Calculated properties

Task: estimate the MACE-MPA-0 (machine-learned potential) result for a substitutional gold impurity at the platinum site in RuIrPtNiAl4 [Pmmm] (substitution level 1/4).
Answer: substitution energy E_sub 1.45 eV

Q: What does HSE06@PBE give for Li5SbO5 [C2/m]?
A: The calculated maximum bandgap in the neighbourhood of the Fermi energy is 4.580 eV and the calculated gap between the highest occupied and lowest unoccupied levels is 4.580 eV.

Q: What does MACE-MPA-0 (machine-learned potential) give for CaMn2PAs [P3m1]?
A: The formation energy is -0.61 eV/atom.

Experiment gives GeS (orthorhombic (GeS-type, Pnma)) an ionisation energy of 5.7 eV (photoemission).
Q: What does DFT-LDA give for a sheet of orthorhombic GeS [Pnma] (4 layers)?
A: The valence band maximum below the vacuum level is 4.87 eV.

Task: estimate the GGA-PBE result for a neutral lithium interstitial defect in hexagonal ZnS (supercell of 36 atoms, under zinc-rich conditions) (remark: doubtful: it includes the strain energy of another functional's geometry).
Answer: formation energy 1.38 eV

As measured, LaGaO3 (R-3c) has a volume of 11.91 Å³/atom (diffraction).
Task: estimate the GGA-PBEsol result for rhombohedral LaGaO3 [R-3c].
Answer: atomic volume 11.7 Å³ per atom

Q: What does PW91 give for a substitutional arsenic impurity at the selenium site in a sheet of BiSbSeTe2 (substitution level 1/4)?
A: The work function φ is 5.13 eV.

Task: estimate the SevenNet-l3i5 (machine-learned potential) result for Hf2GeSiO8 [I-4].
Answer: G_VRH 90.09 GPa, VRH Young's modulus 238.5 GPa, C11 386.3 GPa, C12 182.8 GPa, C13 147.6 GPa and C33 318.5 GPa

Q: What does TPSS give for a neutral Ru-on-Al antisite in RuCuAl4 [P4/mmm] (24-atom cell, from the pure elements) (remark: doubtful: it includes the strain energy of another functional's geometry)?
A: The formation energy is 0.77 eV.

Task: estimate the PET-MAD-S 1.6 (machine-learned potential) result for VMo3Te2S6 [Pm] (remark: doubtful: it includes the strain energy of another functional's geometry).
Answer: mixing enthalpy with respect to Pm VMo3Te8 and Pm VMo3S8 -49.87 meV/atom

Q: What does WC give for the (110) face of LiSi2N3 [Cmc21] (13.8-Å-thick slab) (remark: doubtful: it includes the strain energy of another functional's geometry)?
A: The surface formation energy is 1.80 J m-2.

Q: What does rigid-ion Morse (force field) give for the (110) surface of thortveitite (Sc2Si2O7) [C2/m] (5.1 Å film)?
A: The surface formation energy is 1.20 J m-2.

Q: What does GGA-PBEsol give for VNbO5 [C2/m] (remark: doubtful)?
A: The hole effective mass m_h* harmonically averaged over directions is 2.894 m_e.

Task: estimate the GGA-PBEsol result for the (111) face of bcc In (7.7-Å-thick slab) (remark: doubtful).
Answer: Fermi-level density of states 0.406 states/eV per atom

Task: estimate the r2SCAN meta-GGA result for a substitutional phosphorus impurity at the sulfur site in rock-salt ScS [Fm-3m] (substitution level 1/16).
Answer: cell parameter a 5.225 Å, ⟨d_NN⟩ (dopant site, 6-fold coordination) 2.569 Å and volume change per atom 0.426 %

Task: estimate the GGA-PBE result for the (001) face of rock-salt HfN (13.6-Å-thick slab).
Answer: surface formation energy 1.45 J m-2